Calculated properties

| Compound | Symmetry | Case | measured | Method | Remark | Result |
|---|---|---|---|---|---|---|
| Ge2Bi2Te5 | Cm | - | - | GLLB-SC | - | calculated smallest direct gap 0.742 eV |
| β-P4S5 | - | +1.5% uniaxial strain along [001] | - | PET-OMAD-S+D3(BJ) (machine-learned potential) | - | energy relative to the unstrained cell 0.426 meV/atom; uniaxial stress, positive in tension 0.390 GPa |
| TaHf4N5 | I4/mmm, tetragonal | - | - | PET-MAD-S 1.6 (machine-learned potential) | - | volume 11.4 Å³/atom |
| Ti2LaCsTe6 | P-6m2, hexagonal | - | - | DFT (PBEsol) | - | density of states within about 0.2 eV of the Fermi level 0.527 states/eV per atom |
| beta-Ge3N4 | P63/m, hexagonal | +2% uniaxial strain along [0001] | - | DFT (PBEsol) | - | calculated smallest direct gap 1.769 eV |
| ordered Hf0.5Ti0.5O2 | P-4m2, tetragonal | at 3 GPa | - | r2SCAN meta-GGA | doubtful | hole mass (harmonic mean over directions) 1.201 m_e |
| WC-type MoN | P-6m2, hexagonal | +2% uniaxial strain along [1-100], other dimensions held | - | DFT (PBEsol) | without LO-TO splitting | highest zone-center phonon 493 cm-1 |
| GeSi2O6 | C222 | -1.5% biaxial strain in the (001) plane | - | HSE06@PBE | - | calculated band gap 6.41 eV |
| ordered In0.75Ga0.25N | Pm, monoclinic | -1% biaxial strain in the (001) plane | - | PET-OMAD-S (machine-learned potential) | - | energy relative to the unstrained cell 2.178 meV/atom; mean in-plane stress, positive in tension -2.430 GPa |
| TiSi3O8 | C2/m | - | - | DFT (PBE) | - | formation energy -2.59 eV/atom |
| Pb6S3Se2Te | P4/mmm, tetragonal | - | - | BLYP | - | calculated smallest direct gap 0.493 eV |
| ordered Ta0.5Nb0.5Bi | Imm2, orthorhombic | - | - | DFT-LDA | - | volume 22.2 Å³/atom |
| ZrCoLa2O6 | P4/mmm, tetragonal | - | - | DFT (PBEsol) | - | volume 12.5 Å³/atom |
| MoSe2 | - | 2D sheet | - | DFT (PBE) | - | ionization potential 5.33 eV |
| Al2SeS | - | sheet | - | PBEsol+D3(BJ) | doubtful | electron affinity 3.86 eV |
| RuTiSr3O7 | I4mm, tetragonal | -1.5% biaxial strain in the (110) plane | - | DFT (PBEsol) | - | strain normal to the (110) plane 1.157 % |
| TlZnCuSb2 | Pmmm, orthorhombic | - | - | DFT-LDA | doubtful: it includes the strain energy of another functional's geometry | formation energy 0.28 eV/atom |
| YInGa2N4 | R3m | - | - | DFT (PBEsol) | - | lattice constant a 3.210 Å; lattice constant c 30.79 Å; density 7.239 g/cm³; mean distance to the nearest neighbour 2.230 Å |
| Cd2Mg5O7 | I4/mmm, tetragonal | +3% biaxial strain in the (001) plane | - | PET-MAD-S 1.6 (machine-learned potential) | - | volume 11.1 Å³/atom |
| CuFe7C2 | P4/mmm | -1.5% biaxial strain in the (001) plane, other dimensions held | - | DFT (PBE) | doubtful: it includes the strain energy of another functional's geometry | energy relative to the unstrained cell 53.87 meV/atom |
| AlBi2ScO6 | P-6m2, hexagonal | - | - | MACE-MPA-0+D3(BJ) (machine-learned potential) | - | lowest optical phonon at the zone centre (negative if imaginary) 50.57 cm⁻¹ |
| GaLiO2 | P41212, tetragonal | - | - | mBJ | - | hole mass (harmonic mean over directions) 2.056 m_e |
| C3Si | P63mc, hexagonal | - | - | DFT (PBE) | - | density 3.248 g/cm³; mean distance to the nearest neighbour 1.656 Å; lattice constant a 2.832 Å; lattice constant c 9.436 Å; mean distance from the C site to its 4 nearest neighbours 1.725 Å |
| ordered FeSe0.25Te0.75 | P4mm, tetragonal | - | - | vdW-DF-cx | - | volume 20.2 Å³/atom |
| Ru4Nb2TaTi | Amm2, orthorhombic | at 2 GPa | - | r2SCAN meta-GGA | - | lattice constant a 4.324 Å; lattice constant b 6.574 Å; lattice constant c 8.637 Å; density 11.08 g/cm³; mean distance to the nearest neighbour 2.667 Å; shortest distance from Ta to its first shell of neighbours 2.668 Å |
| elpasolite LaLiCs2Cl6 | Fm-3m, cubic | at 1 GPa | - | PBEsol+D3(BJ) | - | volume 27.3 Å³/atom |
| NbMo3C3Si | Immm, orthorhombic | - | - | PET-OMAD-S (machine-learned potential) | - | formation energy 0.23 eV/atom |
| PtAsCu6 | Fm-3m | - | - | r2SCAN meta-GGA | - | volume 12.7 Å³/atom |
| ordered In0.75Ga0.25Se0.5S0.5 | P3m1, trigonal | - | - | PBE0@PBE | - | calculated band gap 1.70 eV |
| Sc3GaN4 | P4/mmm | - | - | r2SCAN meta-GGA | - | lowest optical phonon at the zone centre (negative if imaginary) -76.14 cm⁻¹ |
| orthorhombic CrYO3 | - | spins ferromagnetic | CrYO3 (Pnma): a = 5.521, b = 7.532, c = 5.24 Å (powder XRD structure refinement, on the paper's own axes); CrYO3 (perovskite, Pnma): density 5.746 g/cm³ (from unit-cell volume) | DFT (PBE) | - | lattice constant a 5.582 Å; lattice constant b 7.592 Å; lattice constant c 5.267 Å; density 5.621 g/cm³; mean distance to the nearest neighbour 2.048 Å |
| cubic perovskite TiBaO3 | - | -3.6% uniaxial strain along [111], other dimensions held | - | DFT (PBEsol) | - | mean distance to the nearest neighbour 2.117 Å; shortest distance from Ti to its first shell of neighbours 1.961 Å; longest distance from Ti to its first shell of neighbours 1.961 Å |